## rhombohedral CrCl3 (R-3), sheet, 1 layer
rev-vdW-DF2 results
remark: doubtful
electron effective mass: 3.13 m_e

## hexagonal diamond Si (P63/mmc), (10-10) surface, 13.3 Å film, hydrogen-capped
PBE results
theoretical band gap: 0.8 eV
experiment: bulk Si (4-layer polytype, P63/mmc): band gap = 1.2 eV (optical transmission)

## BeCdSn₂P₄(100) surface (I-4), 8.5 Å film
PBE results
ionization potential: 4.8 eV

## Zr₂CN (P4/mmm)
PBE results
density of states within about 0.4 eV of the Fermi level: 0.236 states/eV per atom

## MoSeTe (Pmn2₁), sheet, 1 layer
PET-MAD-S 1.6+D3(BJ) (machine-learned potential) results
formation energy: -0.4 eV/atom

## Na₅C₃N₆ (Im-3m), V(N)× center, 28-atom cell, from the pure elements
r2SCAN results
remark: doubtful: it includes the strain energy of another functional's geometry
formation energy: -0.5 eV

## GaB₆As (C2)
PBE+D3(BJ) results
density of states within about 0.4 eV of the Fermi level: 0.134 states/eV per atom

## NaSrIn₃P₄ (P-43m)
PBEsol results
theoretical widest gap near the Fermi level: 0.223 eV
theoretical gap between filled and empty levels: 0.223 eV

## Al₂Ga₂PAs₃ (Amm2)
PBEsol results
mean distance from Al to its 4 nearest neighbours: 2.433 Å

## InGa₂Al₃Sb₆(100) surface (C2), 13.3 Å film
PET-OMAD-S+D3(BJ) (machine-learned potential) results
surface energy: 0.8 J/m2

## PtAl(101) surface (P4/mmm), 12.8 Å film
PBEsol results
remark: doubtful: it includes the strain energy of another functional's geometry
surface energy: 1.3 J/m2

## CoNiGeSi (P21/m), (001) surface, 17.8 Å film
PW91 results
remark: doubtful: it includes the strain energy of another functional's geometry
surface energy: 1.6 J/m2

## HfZrIn₂(010) surface (P2₁/m), 8.2 Å film
PBEsol results
surface energy: 1.5 J/m2

## TiVO₄(100) surface (I-4m2), 5.7 Å film
PBE results
density of states within about 0.2 eV of the Fermi level: 0.272 states/eV per atom
spin polarisation near the Fermi level: 76.46 %
largest spin moment on one atom: 0.637 μB

## WMoO₆ (P4mm), Nb(W) center, 1 in 4
PBEsol results
substitution energy: 0.2 eV

## Ga₄Te₃Se (P3m1), Cd(Ga) center (site 4 of 4), 1 in 16
PBE+D3(BJ) results
remark: doubtful
net spin moment of the cell: 0.178 μB
largest spin moment on one atom: 0.022 μB

## PtPd₂NiSi₄ (Pm)
PBEsol results
density: 8.604 g/cm³
mean distance to the nearest neighbour: 2.372 Å
lattice constant a: 5.453 Å
lattice constant b: 3.471 Å
lattice constant c: 5.903 Å
β of the conventional cell: 90.26 °

## In₃Sb₃SeS₈ (Cm)
PBE+D3 results
remark: doubtful
hole mass (harmonic mean over directions): 0.940 m_e

## CrSiTe₃ (R-3), sheet, 1 layer
PBE results
magnetic moment: 0.6 μB/atom

## PbSnSe₂, sheet
PW91 results
theoretical band gap: 0.9 eV

## Si₂GeC (P-4m2)
GFN1-xTB (tight binding) results
remark: doubtful: the cell and its end members may not have kept one structure
energy of mixing from SiC and SiGe in the F-43m structure: 196.3 meV/atom

## monoclinic InGaO3 (C2/m), F substituting for O (site 3 of 3), 16.7% F
PBEsol results
lattice constant a: 13.24 Å
lattice constant b: 3.252 Å
lattice constant c: 6.192 Å
mean distance from the doped site to its nearest neighbour: 1.897 Å
change in volume per atom: 5.756 %

## GaAl₅N₆ (P31m), V(N)× center (site 1 of 3), 36-atom cell
r2SCAN results
theoretical widest gap near the Fermi level: 2.382 eV
theoretical gap between filled and empty levels: 0.316 eV

## Ga3Al2Sb5 (R3m)
PBE results
remark: doubtful: it includes the strain energy of another functional's geometry
formation energy: -0.2 eV/atom